Calculated properties

Q: What does LDA give for cubic Sr2HfGeO6 (space group Fm-3m, #225) (at 5 GPa)?
A: The arithmetic mean of the Voigt and Reuss shear moduli is 124.8 GPa, the modulus of elasticity (Hill average) is 315.9 GPa, the single-crystal elastic constant C11 is 420.5 GPa, the single-crystal elastic constant C12 is 125.8 GPa and the single-crystal elastic constant C44 is 111.7 GPa.

Task: estimate the PBEsol result for trigonal GaAlNP (space group P3m1, #156) (remark: doubtful).
Answer: arithmetic mean of the Voigt and Reuss shear moduli 57.09 GPa, modulus of elasticity (Hill average) 147.6 GPa, single-crystal elastic constant C11 192.1 GPa, single-crystal elastic constant C12 92.21 GPa, single-crystal elastic constant C13 62.34 GPa and single-crystal elastic constant C33 248.9 GPa

Q: What does SevenNet-l3i5 (machine-learned potential) give for HfZrVNb2N5 (space group Imm2)?
A: The arithmetic mean of the Voigt and Reuss shear moduli is 73.69 GPa, the modulus of elasticity (Hill average) is 202.1 GPa, the Voigt-Reuss-Hill Poisson ratio ν_VRH is 0.371, the polycrystalline longitudinal sound velocity is 6.424 km s⁻¹, the S-wave velocity of the polycrystalline material is 2.909 km s⁻¹ and the Debye temperature derived from elastic moduli is 439.1 K.

Task: estimate the PET-OMat-S (machine-learned potential) result for orthorhombic YNbO4 (space group Cmmm, #65).
Answer: arithmetic mean of the Voigt and Reuss shear moduli 70.13 GPa, modulus of elasticity (Hill average) 184.3 GPa, Voigt-Reuss-Hill Poisson ratio ν_VRH 0.314, polycrystalline longitudinal sound velocity 7.209 km s⁻¹, S-wave velocity of the polycrystalline material 3.752 km s⁻¹ and Debye temperature derived from elastic moduli 523.0 K

Q: What does MACE-MPA-0 (machine-learned potential) give for tetragonal La2FeAlO6 (space group P4/mmm, #123)?
A: The arithmetic mean of the Voigt and Reuss shear moduli is 103.1 GPa, the modulus of elasticity (Hill average) is 259.4 GPa, the single-crystal elastic constant C11 is 307.1 GPa, the single-crystal elastic constant C12 is 111.7 GPa, the single-crystal elastic constant C13 is 116.7 GPa and the single-crystal elastic constant C33 is 300.4 GPa.

Task: estimate the MACE-MPA-0 (machine-learned potential) result for Pb2CdSSe2 (space group Immm).
Answer: arithmetic mean of the Voigt and Reuss shear moduli 20.94 GPa, modulus of elasticity (Hill average) 54.71 GPa, Voigt-Reuss-Hill Poisson ratio ν_VRH 0.306, polycrystalline longitudinal sound velocity 3.206 km s⁻¹, S-wave velocity of the polycrystalline material 1.694 km s⁻¹ and Debye temperature derived from elastic moduli 187.5 K

Q: What does r²SCAN give for wurtzite GaAs (space group P63mc)?
A: The arithmetic mean of the Voigt and Reuss shear moduli is 47.15 GPa, the modulus of elasticity (Hill average) is 116.2 GPa, the single-crystal elastic constant C11 is 141.3 GPa, the single-crystal elastic constant C12 is 45.12 GPa and the single-crystal elastic constant C13 is 27.88 GPa.
In the lab, GaAs (F-43m) shows a Young's modulus of 117 GPa. In the lab, GaAs (phase not stated) shows a shear modulus of 46.6 GPa (isotropic average).

Q: What does PET-OMat-S (machine-learned potential) give for tetragonal RbCuScN2 (space group P-4m2, #115)?
A: The arithmetic mean of the Voigt and Reuss shear moduli is 12.60 GPa, the modulus of elasticity (Hill average) is 34.99 GPa, the single-crystal elastic constant C11 is 101.8 GPa, the single-crystal elastic constant C12 is 72.60 GPa, the single-crystal elastic constant C13 is 18.76 GPa and the single-crystal elastic constant C33 is 74.92 GPa.

Task: estimate the PET-OMAD-S (machine-learned potential) result for monoclinic AgCu2Al6 (space group P2/m, #10).
Answer: arithmetic mean of the Voigt and Reuss shear moduli 36.42 GPa, modulus of elasticity (Hill average) 95.87 GPa, Voigt-Reuss-Hill Poisson ratio ν_VRH 0.316, polycrystalline longitudinal sound velocity 5.594 km s⁻¹, S-wave velocity of the polycrystalline material 2.901 km s⁻¹ and Debye temperature derived from elastic moduli 376.6 K

Task: estimate the SevenNet-l3i5 (machine-learned potential) result for Sn2SiGe3 (space group P3m1).
Answer: arithmetic mean of the Voigt and Reuss shear moduli 18.27 GPa, modulus of elasticity (Hill average) 49.25 GPa, single-crystal elastic constant C11 77.02 GPa, single-crystal elastic constant C12 39.83 GPa, single-crystal elastic constant C13 40.60 GPa and single-crystal elastic constant C33 92.08 GPa

Task: estimate the rigid-ion Morse (force field) result for monoclinic MgTiO3 (space group C2/m, #12) (remark: doubtful: it relaxed to a cell whose proportions differ from the given one's by over 8%).
Answer: arithmetic mean of the Voigt and Reuss shear moduli 54.80 GPa, modulus of elasticity (Hill average) 138.7 GPa, Voigt-Reuss-Hill Poisson ratio ν_VRH 0.266, polycrystalline longitudinal sound velocity 7.048 km s⁻¹, S-wave velocity of the polycrystalline material 3.983 km s⁻¹ and Debye temperature derived from elastic moduli 583.4 K
In experiments on MgTiO3 (R-3), the Debye temperature is 687 K (from elastic constants, from the density and sound velocities measured by Liebermann). In experiments on MgTiO3 (ilmenite structure, R-3), the longitudinal speed of sound is 8.38 km/s (polycrystal) and the transverse speed of sound is 4.49 km/s (polycrystal).

Task: estimate the PET-MAD-S 1.6 (machine-learned potential) result for Pb5SSe4 (space group Immm).
Answer: arithmetic mean of the Voigt and Reuss shear moduli 22.92 GPa, modulus of elasticity (Hill average) 59.47 GPa, Voigt-Reuss-Hill Poisson ratio ν_VRH 0.298, polycrystalline longitudinal sound velocity 3.169 km s⁻¹, S-wave velocity of the polycrystalline material 1.701 km s⁻¹ and Debye temperature derived from elastic moduli 184.0 K

Q: What does PBE give for tetragonal Ba2AlTaO6 (space group P4/mmm, #123)?
A: The arithmetic mean of the Voigt and Reuss shear moduli is 104.7 GPa, the modulus of elasticity (Hill average) is 256.6 GPa, the single-crystal elastic constant C11 is 308.9 GPa, the single-crystal elastic constant C12 is 99.82 GPa and the single-crystal elastic constant C13 is 99.27 GPa.

Task: estimate the PET-MAD-S 1.6 (machine-learned potential) result for tetragonal Hf2TiC3 (space group I4/mmm, #139).
Answer: arithmetic mean of the Voigt and Reuss shear moduli 176.5 GPa, modulus of elasticity (Hill average) 417.8 GPa, single-crystal elastic constant C11 452.6 GPa, single-crystal elastic constant C12 121.4 GPa, single-crystal elastic constant C13 87.01 GPa and single-crystal elastic constant C33 483.8 GPa

Q: What does MACE-MPA-0 (machine-learned potential) give for rhombohedral Bi2FeGaO6 (space group R3, #146)?
A: The arithmetic mean of the Voigt and Reuss shear moduli is 43.75 GPa, the modulus of elasticity (Hill average) is 114.2 GPa, the single-crystal elastic constant C11 is 211.3 GPa, the single-crystal elastic constant C12 is 108.8 GPa, the single-crystal elastic constant C13 is 38.23 GPa and the single-crystal elastic constant C33 is 134.3 GPa.

Q: What does MACE-MPA-0 (machine-learned potential) give for orthorhombic Ba3HfZr2O9 (space group Cmmm, #65)?
A: The arithmetic mean of the Voigt and Reuss shear moduli is 89.03 GPa, the modulus of elasticity (Hill average) is 223.6 GPa, the Voigt-Reuss-Hill Poisson ratio ν_VRH is 0.256, the polycrystalline longitudinal sound velocity is 6.382 km s⁻¹, the S-wave velocity of the polycrystalline material is 3.656 km s⁻¹ and the Debye temperature derived from elastic moduli is 487.7 K.